DFT results

When monoclinic Nd₄Sr₃O₉ in Cc, no. 9 is calculated with r²SCAN+rVV10, the bulk elastic modulus is 113 GPa.
When tetragonal GaBe₂CuTe₄ in I-4, no. 82 is calculated with HSE06, the calculated direct gap Eg^dir is 1.82 eV, the density is 5.54 g/cm^3 and the decomposition energy (negative if stable) is 14 meV atom⁻¹.
Experimentally, MgSb2O6 (P42/mnm) has an optical gap of 4.3 eV (powder, optical). When MgSb2O6 in P42/mnm is calculated with HSE06, the calculated direct gap Eg^dir is 3.20 eV.
We ran HSE06 on Ca2PtN2 in Immm and found that its m*_DOS,h (HSE06) is 2.10 m0, its HSE06 hole complexity factor is 5.0, its hole mass mh along the lowest-mass direction with the HSE06 hybrid functional is 0.44 m0, its HSE06-calculated hole mass mh along the highest-mass direction is 2.13 m0, its smallest HSE06 direct gap between the top two valence bands near the band edge is 1.30 eV and its assured HSE06 complexity factor for holes is 1.2.
We ran r²SCAN+rVV10 on tetragonal YSi₃ in I4/mmm, no. 139 and found that its bulk elastic modulus is 95 GPa.
When chalcopyrite GaLiTe₂ is calculated with r²SCANh, the total magnetic moment per atom is 0.0 Bohr magnetons per atom.
When CaLaCu4 in Imm2 is calculated with r2SCAN, the rigidity modulus is 21 GPa and the E-modulus is 58 GPa.
When CrIr3 in P-6m2 is calculated with Meep, on r²SCAN, the dense-line contrast of the mask is 92.2 % and the best focus (BF) difference between two pitches on the photomask is 13.1 nm.
We ran r2SCAN on ScBe13 in Fm-3c and found that its atomic volume is 9 Å^3/atom.
We ran PBEsol on a monoclinic ZnAgSr₃(100) slab in P2₁/m, no. 11 and found that its work function φ is 2.7 eV.
We ran r2SCAN on cubic PtSbTe in P2₁3, no. 198 and found that its density is 10.26 g/cm^3, its decomposition energy (negative if stable) is 51 meV atom⁻¹, its E_coh is 3.93 eV per atom and its electronic DOS g(EF) is 0.43 per eV per atom.
When tetragonal SnVRh₂ in I4/mmm, no. 139 is calculated with r2SCAN, the density is 10.23 g/cm^3, the decomposition energy (negative if stable) is -24 meV atom⁻¹, the E_coh is 5.19 eV per atom and the electronic DOS g(EF) is 0.37 per eV per atom.
We ran r2SCAN on a trigonal NbHf₂C₃(10-12) slab in P-3m1, no. 164 and found that its E_surf is 1.7 J m⁻².
When LaAuO2 in P63/mmc is calculated with HSE06 with spin-orbit coupling, the E_inv (HSE06, negative for inverted bands) is 3.48 eV, the Eg (HSE06+SOC) is 3.47 eV and the topological gap (HSE06) is 0.00 eV.
When Mg2Co3O8 in P-1 is calculated with r²SCAN+U (remark: without scattering by spins), the a-axis lattice thermal conductivity κ_lat at 300 K (r2SCAN+U, phonon BTE) is 22.02 W/mK, the lattice thermal conductivity along the b axis at 300 K (BTE, r2SCAN+U) is 22.21 W/mK, the κph ∥ c (300 K, BTE, r2SCAN with Hubbard U) is 16.39 W/mK, the maximum directional κL at 300 K from the r2SCAN+U phonon Boltzmann transport equation is 22.24 W/mK and the average lattice thermal conductivity of the isotopically pure crystal at 300 K (BTE, r2SCAN+U) is 19.19 W/mK.
When cubic IrSbTe in P2₁3, no. 198 is calculated with strained cells' levels (r²SCAN, without spin-orbit coupling), the electron deformation potential is 1.2 eV.
When CdCl2-type NiO₂ (double counting: following, bands: r2scan, kelvin: 600, wavelength: 633) is calculated with r²SCAN+DMFT at 600 K with no U on the anions, the calculated paramagnetic bandgap Eg in the dynamical mean-field theory optics calculation is 1.4 eV, the 633 nm optical reflectivity within DMFT is 44 %, the α(633 nm) from DMFT is 27.9 per μm, the E(α = 5 μm⁻¹) in DMFT (insulator) is 1.6 eV and the DMFT solar absorptance of a 200 nm film is 60 %.
When Nb2Ca2O7 (Pna21) is measured, the volume is 12.73 Å³/atom (293 K, diffraction). When monoclinic Nb₂Ca₂O₇ in C2/m, no. 12 is calculated with r2SCAN, the atomic volume is 16 Å^3/atom.
When hexagonal In₄Co₂Sc₃ in P-6, no. 174 is calculated with PBEsol, the bulk elastic modulus is 94 GPa.
We ran r2SCAN on a double perovskite NbScCa₂O₆(11-3) slab and found that its E_surf is 1.3 J m⁻².
We ran isotropic Eliashberg theory in r²SCAN on Sc3Be2Si4 in C2/m and found that its isotropic Eliashberg Tc is 0.0 K.
We ran HSE06 on rhombohedral TiNa₂TeO₆ in R3, no. 146 and found that its calculated direct gap Eg^dir is 4.58 eV, its density is 4.24 g/cm^3 and its decomposition energy (negative if stable) is -35 meV atom⁻¹.
We ran r²SCAN+rVV10 on trigonal Ga₂FeSe₄ in P-3m1, no. 164 and found that its atomic volume is 23 Å^3/atom.
As measured, Ni3TeO6 (R3) has a volume of 10.37 Å³/atom (292 K, diffraction). We ran r2SCAN on rhombohedral Ni₃TeO₆ in R3, no. 146 and found that its atomic volume is 10 Å^3/atom.